Computed values

Ga4N3P [P3m1], -4.5% equibiaxial strain in (10-10) | PBE | mean atomic volume: 13.0 Å³ per atom
ordered W0.5Mo0.5S3 [Amm2] | rev-vdW-DF2 | mean atomic volume: 21.2 Å³ per atom
GaN, -1.5% equibiaxial strain in (0001) | Tersoff (force field) | mean atomic volume: 11.2 Å³ per atom [experiment: unstrained GaN (P63mc): volume 11.52 Å³/atom (diffraction)]
Mg4SeTe3 [Cm], -1.5% biaxial strain in the (001) plane | PBE | mean atomic volume: 31.9 Å³ per atom
GaAl3N4 [Pm] | SevenNet-0 (machine-learned potential) | mean atomic volume: 10.9 Å³ per atom
NPSr2Tl2 [Pmmm], at 2 GPa | PBE | mean atomic volume: 27.8 Å³ per atom
Sr3CrN3 [P63/m] | PET-OMat-S (machine-learned potential) | mean atomic volume: 20.3 Å³ per atom
CaC2-type BaO2, under uniaxial strain of -1.5% in the [110] direction | PET-OMat-S (machine-learned potential) | mean atomic volume: 17.1 Å³ per atom [experiment: unstrained BaO2 (I4/mmm): volume 16.33 Å³/atom (diffraction)]
CdSn5Se6 [Cmm2] | rVV10 | mean atomic volume: 28.9 Å³ per atom
mawbyite (As2Fe2H2O10Pb), -3% equibiaxial strain in (100) | PBE | mean atomic volume: 11.6 Å³ per atom [experiment: unstrained As2Fe2H2O10Pb (C2/m): volume 11.50 Å³/atom (diffraction)]
Hf3O8Si [I-42m] | SevenNet-0 (machine-learned potential) | mean atomic volume: 10.7 Å³ per atom
Al4SSe2Te [P3m1] | PBE+D3 | mean atomic volume: 26.1 Å³ per atom